How well do first-principles methods describe alpha-P4S4?

Density
- calculated, r²SCAN+rVV10: 2.26 g/cm³
- calculated, r²SCAN+D4: 2.23 g/cm³
- lab: 2.22 g/cm³ (α, 290 K, monoclinic)
- lab: 2.26 g/cm³ (α)

Volume
- calculated, r²SCAN+rVV10: 23.18 Å³/atom
- calculated, r²SCAN+D4: 23.41 Å³/atom
- lab: 23.57 Å³/atom (diffraction)